Computed values

- Au (space group R-3m, rhombohedral): OFR2 average volume per atom 17.2 Å^3/atom [lab value: Au (Fm-3m): volume = 16.88 Å³/atom (293 K, diffraction)]
- Zr2TiCN2 (space group P3m1, trigonal), [0001]–[1-100] shear strain: +3.6%: DFT-PBEsol N(E) within ~0.2 eV of EF 0.319 states/eV per atom, elastic strain energy 8.919 meV per atom, shearing stress (τ) 6.914 GPa
- Ti2MnPt2CuMg2 (space group P-4m2, tetragonal): DFT-PBEsol (remark: without LO-TO splitting) highest optical phonon frequency at Γ 350 cm^-1
- V6MnCo (space group Cmmm, orthorhombic), ordered variant in Cmmm: DFT-HSE06 (remark: doubtful: it includes the strain energy of another functional's geometry) E_f 0.13 eV/atom
- RbKH2I4 (space group I422, tetragonal), -1.5% uniaxial strain parallel to [100]: SevenNet-l3i5+D3(BJ) (machine-learned potential) average volume per atom 34.5 Å^3/atom
- TaRuPd4 (space group F-43m), on the lattice of TaRuNi4: PBEsol+DMFT max. long-lived d moment (PM state) 0.372 Bohr magnetons, maximum instantaneous local moment of a d shell 1.498 Bohr magnetons, quasiparticle mass enhancement 1/Z 1.309
- AuSb3O6 (space group P2/m, monoclinic): DFT-r2SCAN E_f -0.97 eV/atom
- Fe2CoB2 (space group Immm, orthorhombic), external pressure of 5 GPa: PBEsol+DMFT max. long-lived d moment (PM state) 0.849 Bohr magnetons, maximum instantaneous local moment of a d shell 1.915 Bohr magnetons, quasiparticle mass enhancement 1/Z 1.993